Within r2SCAN+rVV10, MgZn₃Se₄ (P-43m, #215) is found to have a K0 of 63 GPa. Within DFT (r2SCAN), Tb₃CuGa₃ (C2/m, #12) is found to have a K0 of 77 GPa. Co₃Pd₄ (C2/m, #12) was studied in DFT (PBEsol), where its K0 equals 210 GPa. Within r2SCAN+rVV10, Zr₄GeTe₅ (R-3m, #166) is found to have a K0 of 39 GPa. Mg4In2N (I41/amd) was studied in r2SCAN+rVV10, where its K0 equals 68 GPa. Within DFT (r2SCAN), V-phase Ti₄Ni₄Si₇ is found to have a K0 of 184 GPa. Sr₄CaO₅ (R-3m, #166) was studied in DFT (r2SCAN), where its K0 equals 97 GPa. CdZnS₂ (P-4m2, #115) was studied in DFT (r2SCAN), where its K0 equals 69 GPa. Rh₃Zn₄ (R-3, #148) was studied in DFT (r2SCAN), where its K0 equals 181 GPa. Hf₅Si₃ (P6₃/mcm, #193) was studied in DFT (r2SCAN), where its K0 equals 147 GPa. Mg2V4O9 (C2/c) was studied in DFT (r2SCAN), where its K0 equals 200 GPa. Within DFT (r2SCAN), TiSb₂ (I4/mcm, #140) is found to have a K0 of 94 GPa. Experiment gives it a bulk modulus of 91 GPa (CuAl2-type, resonant ultrasound spectroscopy). Within DFT (r2SCAN), perovskite DyVO₃ is found to have a K0 of 203 GPa. AgSn₃Se₄ (Cmmm, #65) was studied in r2SCAN+rVV10, where its K0 equals 62 GPa. BaTiF₆ (R-3m, #166) was studied in r2SCAN+U+rVV10, where its K0 equals 64 GPa. Zn₃MnSe₄ (P-43m, #215) was studied in DFT (r2SCAN), where its K0 equals 62 GPa.